Calculated properties

r2SCAN+rVV10 run on orthorhombic CI₃F (Pnma), 4.5 GPa (remark: doubtful) finished: hole mass (harmonic mean over directions) = 0.779 m_e
PBEsol run on rhombohedral Hf₂FeN (R3m) finished: formation energy = -0.88 eV per atom
BEEF-vdW run on MgMn2Hg2Te5 (Cm), spins ferromagnetic (remark: doubtful: it includes the strain energy of another functional's geometry) finished: formation energy = -0.27 eV per atom
MACE-MPA-0 (machine-learned potential) run on Ti3RuCoCu (I4/mmm), I4/mmm order with 100% unlike pairs finished: volume = 14.2 Å³ per atom
mBEEF run on tetragonal Li₃UO₄ (I4/mmm) finished: largest spin moment on one atom = 1.074 μB
PBEsol run on tetragonal ZrS (P4/nmm), ε_biax = -1.5% in the (110) plane finished: volume = 16.9 Å³ per atom [lab value: unstrained ZrS (P4/nmm): volume = 19.88 Å³/atom (diffraction)]
EV93 run on MoIr3 (P63/mmc) finished: calculated band gap = 0.00 eV
r²SCAN run on Mg2TiS4 (P-3m1) finished: bulk modulus = 57 GPa
v2-sregTM run on Heusler-type Mn₃Si, [111] axis strained uniaxially by -0.5% finished: net magnetic moment = 0.75 μB per atom
PBEsol run on rhombohedral Ir₂Pt₅Ge₃Si₅ (R3m) finished: density = 11.32 g/cm³, mean distance to the nearest neighbour = 2.459 Å, lattice constant a = 3.644 Å, lattice constant c = 65.74 Å, mean distance from the Ir site to its first shell of neighbours = 2.502 Å
v2-sregTM run on hexagonal MoP, under +3.6% shear between [112̄0] and [0001] finished: density of states within about 0.2 eV of the Fermi level = 0.400 states/eV per atom, mean Fermi velocity = 6.030 10⁵ m/s
HSE06 run on InSiTe₃, isolated sheet, -3% equibiaxial in-plane strain finished: calculated band gap = 1.43 eV